DFT results

crystal  symmetry  system  theory  result  experiment
Mo2BC2  Imm2  -  PET-MAD-S 1.6 (machine-learned potential)  shear modulus (VRH average) 128.1 GPa; polycrystalline Young's modulus (Hill) 336.1 GPa; Γ-point frequency of the computational cell's topmost phonon branch 796.3 1/cm; ν_VRH 0.312; isotropic aggregate VP 7.569 km/s; speed of sound (shear waves, polycrystal) 3.957 km/s  -
Co2HfGe2  I4/mmm  -  MACE-MPA-0 (machine-learned potential)  shear modulus (VRH average) 63.52 GPa; polycrystalline Young's modulus (Hill) 169.7 GPa; single-crystal elastic constant C11 214.6 GPa; single-crystal elastic constant C12 135.0 GPa; single-crystal elastic constant C13 149.9 GPa; single-crystal elastic constant C33 263.9 GPa  -
rhombohedral niobium vanadium ruthenium germanide NbVRu3Ge2  R3m, no. 160  1/1 superlattice  PET-OMat-S (machine-learned potential)  shear modulus (VRH average) 84.43 GPa; polycrystalline Young's modulus (Hill) 223.1 GPa; single-crystal elastic constant C11 325.9 GPa; single-crystal elastic constant C12 154.3 GPa; single-crystal elastic constant C13 147.2 GPa; single-crystal elastic constant C33 320.6 GPa  -
rutile tin(IV) oxide  -  -  r²SCAN  shear modulus (VRH average) 98.85 GPa; polycrystalline Young's modulus (Hill) 256.0 GPa; single-crystal elastic constant C11 256.3 GPa; single-crystal elastic constant C12 175.8 GPa; single-crystal elastic constant C13 151.2 GPa; single-crystal elastic constant C33 436.1 GPa  shear modulus 101.7 GPa, Young's modulus 233 GPa, C11 261.7 GPa (single crystal), C12 177.2 GPa (cassiterite (rutile structure), 298 K), C13 156 GPa (single crystal, ultrasonic pulse superposition), C33 449.6 GPa (single crystal)
rhombohedral gadolinium iridium rhodium carbide Gd2Ir3Rh3C2  R-3m, no. 166  1/1 superlattice  PET-OMat-S (machine-learned potential)  shear modulus (VRH average) 80.77 GPa; polycrystalline Young's modulus (Hill) 214.7 GPa; ν_VRH 0.329; isotropic aggregate VP 4.811 km/s; speed of sound (shear waves, polycrystal) 2.429 km/s; elastic-constant Debye temperature TD 329.9 K  -
VCoSi  P63/mmc  -  PET-OMat-S (machine-learned potential)  shear modulus (VRH average) 61.75 GPa; polycrystalline Young's modulus (Hill) 167.9 GPa; single-crystal elastic constant C11 332.4 GPa; single-crystal elastic constant C12 181.2 GPa; single-crystal elastic constant C13 129.1 GPa; single-crystal elastic constant C33 274.2 GPa  -
rhombohedral magnesium zinc carbide MgZnC  R-3m, no. 166  2/2 superlattice  GGA-PBEsol  shear modulus (VRH average) 84.31 GPa; polycrystalline Young's modulus (Hill) 204.0 GPa; ν_VRH 0.209; isotropic aggregate VP 7.052 km/s; speed of sound (shear waves, polycrystal) 4.274 km/s; elastic-constant Debye temperature TD 611.0 K  -
orthorhombic Cu4SnGeS2Te4  Pmn2_1, no. 31  2/2 superlattice  PET-OMat-S (machine-learned potential)  shear modulus (VRH average) 20.10 GPa; polycrystalline Young's modulus (Hill) 53.47 GPa; ν_VRH 0.330; isotropic aggregate VP 3.770 km/s; speed of sound (shear waves, polycrystal) 1.897 km/s; elastic-constant Debye temperature TD 215.8 K  -
tetragonal calcium lanthanum telluride CaLaTe2  P4/mmm, no. 123  -  PET-OMAD-S (machine-learned potential)  shear modulus (VRH average) 21.94 GPa; polycrystalline Young's modulus (Hill) 57.28 GPa; single-crystal elastic constant C11 81.04 GPa; single-crystal elastic constant C12 58.20 GPa; single-crystal elastic constant C13 11.06 GPa; single-crystal elastic constant C33 118.9 GPa  -
orthorhombic SnGeSi2C2  Pmm2, no. 25  2/2 superlattice  PET-OMat-S (machine-learned potential)  shear modulus (VRH average) 42.36 GPa; polycrystalline Young's modulus (Hill) 112.8 GPa; ν_VRH 0.331; isotropic aggregate VP 5.902 km/s; speed of sound (shear waves, polycrystal) 2.964 km/s; elastic-constant Debye temperature TD 396.2 K  -
monoclinic CsRbCu2SSe  Cm, no. 8  2/2 superlattice  PET-MAD-S 1.6 (machine-learned potential)  shear modulus (VRH average) 8.90 GPa; polycrystalline Young's modulus (Hill) 22.65 GPa; ν_VRH 0.272; isotropic aggregate VP 2.745 km/s; speed of sound (shear waves, polycrystal) 1.536 km/s; elastic-constant Debye temperature TD 157.9 K  -
tetragonal GeS2 (germanium disulphide)  I-42d, no. 122  -  MACE-MPA-0 (machine-learned potential)  shear modulus (VRH average) 14.63 GPa; polycrystalline Young's modulus (Hill) 36.06 GPa; single-crystal elastic constant C11 43.08 GPa; single-crystal elastic constant C12 0.37 GPa; single-crystal elastic constant C13 20.11 GPa; single-crystal elastic constant C33 41.90 GPa  GeS2 (amorphous): shear modulus 8.9 GPa, Young's modulus 20 GPa